We ran DFT (LDA) on SiSb₂Te₄ in R3̄m, No. 166 (20% unlike-species pairs, R3̄m ordering) (remark: doubtful: it includes the strain energy of another functional's geometry) and found that its energy of formation is -0.03 eV per atom. Experiment gives unstrained Mg2SiO4 (olivine) a refractive index of 1.651 (at 589 nm, mean index). When magnesium orthosilicate in P3̄m1, No. 164 (-1.5% uniaxial strain parallel to [11̄00]) is calculated with HSE12s, the onset of strong absorption (10 per μm) is 8.170 eV, the reflectance at 589 nm is 5.194 %, the refractive index at 589 nm is 1.590, the extinction coefficient at 589 nm is 0.000, the refractive index at 193 nm is 1.721 and the extinction coefficient at 193 nm is 0.000. When Ni₆Se in R3̄m, No. 166 is calculated with DFT-PBEsol, the density of states within about 0.2 eV of the Fermi level is 1.131 states/eV per atom. When AgNaIn₂Te₄ in I4̄2m, No. 121 is calculated with DFT-HSE06, the volume is 36.1 Å³ per atom. We ran mBJ on ordered Sn₀.₅Si₀.₅O₂ in P312, No. 149 ((0001) biaxial strain, ε = -3%) and found that its mean electron mass is 0.85 electron masses. When C₅H₅BrClN in Pca2₁, No. 29 (under 2 GPa pressure) is calculated with HISS, the theoretical smallest direct gap is 4.482 eV. When L12 Mn3Ge in Pm-3m (+0.8% biaxial strain in the (111) plane) is calculated with PET-OMat-S (machine-learned potential), the energy relative to the unstrained cell is 1.764 meV/atom and the mean in-plane stress, positive in tension is 2.868 GPa. As measured, unstrained Ca3SiO (Pnma) has a band gap of 0.87 eV (powder, diffuse reflectance). When Ca3SiO in Pnma (+1% biaxial strain in the (010) plane, other dimensions held) is calculated with DFT-HSE06, the theoretical smallest direct gap is 0.637 eV, the energy relative to the unstrained cell is 1.865 meV/atom and the mean in-plane stress, positive in tension is 1.540 GPa. When MgRhCuZn in Pmmm, No. 47 is calculated with TPSS (remark: doubtful: it includes the strain energy of another functional's geometry), the energy of formation is -0.31 eV per atom. We ran DFT-r2SCAN on WAu₅ in P6̄2m, No. 189 (remark: doubtful: two programs disagree under PBEsol) and found that its refractive index at 193 nm is 1.381. We ran DFT-PBEsol on CoNiFeCu in Pmm2, No. 25 (under biaxial strain of +3% in the (001) plane, other dimensions fixed) and found that its net moment is 1.20 μB per atom. When Mn₂C in Pnnm, No. 58 (spiral order, spins rotating in 90° steps) is calculated with DFT-PBEsol, the net moment is 0.00 μB per atom.